First-principles data

According to DFT (LDA), W substituting for V in SbVSe4 (P-6m2) (1 in 4) has an average DOS within approximately ±0.4 eV of the Fermi level of 0.610 states/eV per atom, a spin polarization around the Fermi energy of -1.64 %, a total spin magnetic moment of the cell of 0.342 Bohr magnetons and a highest spin magnetic moment among all atomic sites of 0.105 Bohr magnetons.
At the optB88-vdW level, a CrTiHfN3(010) slab (Imm2) (6.5 Å thin film) shows an average DOS within approximately ±0.2 eV of the Fermi level of 0.381 states/eV per atom, a spin polarization around the Fermi energy of -4.77 % and a highest spin magnetic moment among all atomic sites of 3.077 Bohr magnetons.
At the DFT-PBE level, a nitrogen substitutional on oxygen (N_O) (next to 5 Mg and 1 Zn) in Mg5ZnO6 (C2/m) (8.33% N-doped) shows a calculated largest energy gap near the Fermi level of 2.567 eV and a calculated gap between the highest occupied and lowest unoccupied levels of 0.000 eV.
At the DFT-PBEsol level, the neutral lithium interstitial (Li_i) in Zn6S3SeTe2 (Pmm2) (relative to the pure elements, supercell of 24 atoms) shows a defect formation enthalpy ΔHf of 0.50 eV.
At the rev-vdW-DF2 level, a (110) film of LiAg2Cd (about 9 Å thick) shows an average DOS within approximately ±0.2 eV of the Fermi level of 0.386 states/eV per atom.
At the DFT-PBE level, Li2VO3 (Cc) shows a total magnetic moment per atom of 0.17 μB per atom.
According to WC, a thin film exposing the (100) face of BaZn2Sn2 (approximately 7 Å thick, with Na on the outermost Ba sites) has an average DOS within approximately ±0.2 eV of the Fermi level of 0.454 states/eV per atom.
According to DFT (LDA), Pb2SSe (P4/mmm) (remark: doubtful: it includes the strain energy of another functional's geometry) has a formation energy from the elements of -0.54 eV per atom.
At the SevenNet-l3i5 (machine-learned potential) level, MnNiAl (P63/mmc) shows a G_VRH of 60.73 GPa, a Young's modulus (Voigt–Reuss–Hill average) of 159.3 GPa, a single-crystal elastic constant C11 of 302.6 GPa, a single-crystal elastic constant C12 of 153.3 GPa, a single-crystal elastic constant C13 of 62.49 GPa and a single-crystal elastic constant C33 of 182.4 GPa.
At the DFT-PBE level, the (11-20) surface of PtCu (P-6m2) (5.5 Å film) shows a workfunction of 5.12 eV.
At the DFT-r2SCAN level, a FeCoB(110) slab (Fmmm) (7.1 Å thin film) (remark: doubtful: it includes the strain energy of another functional's geometry) shows a specific surface energy of 2.62 J m-2.
At the DFT-r2SCAN level, a neutral Hf vacancy in HfO2 (Pca21) (24-atom cell) shows an average outward relaxation of the first-neighbor shell around the defect of 0.212 Å and a displacement d_max of the most displaced host atom of 0.759 Å.
At the DFT-PBE level, a neutral oxygen vacancy defect (Vac_O) (next to 1 Ge and 2 Si) in GeSiO4 (P21/c) (36 atoms per supercell) shows an average outward relaxation of the first-neighbor shell around the defect of -0.023 Å and a displacement d_max of the most displaced host atom of 0.314 Å.
At the DFT-HSE06 level, rhombohedral aluminum carbide (R-3m) shows a calculated largest energy gap near the Fermi level of 2.153 eV and a calculated gap between the highest occupied and lowest unoccupied levels of 2.153 eV. Measurements on it find a band gap of 3.0 eV (approximate value).
According to PET-MAD-S 1.6 (machine-learned potential), Na2Au (I4/mcm) has a V/N of 24.8 Å3/atom. As measured, Na2Au (I4/mcm) has a volume of 25.31 Å³/atom (diffraction).
At the DFT-r2SCAN level, B2 cesium chloride shows a calculated Eg (direct) of 5.852 eV. Experiment gives it a band gap of 8.3 eV.
At the DFT-PBE level, a gallium substitutional on silicon (Ga_Si) (next to 4 Co) in Co2NiSi6 (P-3m1) (substituted fraction x = 1/24) shows a cell length a of 3.801 Å, a cell parameter along the c axis of 9.376 Å, an avg. dopant–NN distance (4 neighbors) of 2.408 Å and a volumetric strain based on volume per atom of 0.833 %.
At the DFT-PBE level, a Sr2CoReO6(100) slab (I4/m) (8.4 Å thin film) (remark: not the ground state) shows a nearest-neighbor distance averaged over all atoms of 1.984 Å, a film thickness measured between the outermost atomic centers of 8.265 Å and a shortest interatomic distance of 1.762 Å.
According to DFT (LDA), Y2InGaAl2N6 (P1) (remark: doubtful: it includes the strain energy of another functional's geometry) has a formation energy from the elements of -1.26 eV per atom.
At the HSE06@PBE level, SnGeO4 (Cmmm) shows a calculated band gap Eg of 2.34 eV.
According to DFT-PBEsol, In substituting for W in HfWO4 (Cmmm) (1 in 4) has an average DOS within approximately ±0.4 eV of the Fermi level of 0.451 states/eV per atom.
At the PBE+D3(BJ) level, a nanosheet of hafnium pentatelluride (Cmcm) (1L nanosheet) shows a workfunction of 4.32 eV.
According to DFT-PBE, a neutral oxygen vacancy defect (Vac_O) (site 2 of 6) in NbTi3O8 (Pmm2) (relative to the pure elements, supercell of 24 atoms) has a defect formation enthalpy ΔHf of 5.97 eV.
At the DFT-r2SCAN level, a neutral barium vacancy defect (Vac_Ba) (site 2 of 2) in RbKBa6 (P-6m2) (24 atoms per supercell) shows an average outward relaxation of the first-neighbor shell around the defect of -0.018 Å and a displacement d_max of the most displaced host atom of 0.238 Å.
According to SevenNet-l3i5 (machine-learned potential), TiVNb2O8 (C222) has a V/N of 12.9 Å3/atom.
At the DFT-PBEsol level, a bismuth substitutional on strontium (Bi_Sr) in Sr2ZrSnO6 (I4/m) (substituted fraction x = 1/6) shows a ΔE_sub of 5.97 eV.
According to DFT-PBE, a neutral lanthanum vacancy defect (Vac_La) (15-fold site) in La2GeSi (Amm2) (32 atoms per supercell) has an average DOS within approximately ±0.4 eV of the Fermi level of 0.800 states/eV per atom.
According to DFT-r2SCAN, a neutral strontium vacancy defect (Vac_Sr) in Sr2ZrRuO6 (I4/m) (30 atoms per supercell) has an average DOS within approximately ±0.4 eV of the Fermi level of 0.150 states/eV per atom, a spin polarization around the Fermi energy of -98.65 %, a total spin magnetic moment of the cell of 8 Bohr magnetons and a highest spin magnetic moment among all atomic sites of 1.852 Bohr magnetons.
According to HSEsol, WMoSe4 (Pmma) has a calculated Eg (direct) of 1.616 eV. In experiments on WMoSe4 (alloy, P63/mmc), the smallest direct gap is 1.56 eV (optical absorption at room temperature).
According to MS2, an antimony substitutional on phosphorus (Sb_P) (site 4 of 5) in In3Al2P5 (Cm) (substituted fraction x = 1/15) has a calculated largest energy gap near the Fermi level of 1.138 eV and a calculated gap between the highest occupied and lowest unoccupied levels of 1.138 eV. In the lab, In3Al2P5 (alloy, P63mc) shows a band gap of 2.23 eV (nanostructure, 300 K, photoluminescence).
According to revTPSS, a zinc-blende indium antimonide(110) slab (F-43m) (13.9 Å thin film) has a calculated Eg (direct) of 0.613 eV. In experiments on bulk InSb (zinc blende, F-43m), the band gap is 0.23 eV (literature experimental data extrapolated to 0 K).
According to DFT (LDA), a nanosheet of 2H-cadmium iodide (2 ML) has an electron band mass of 0.45 m_e.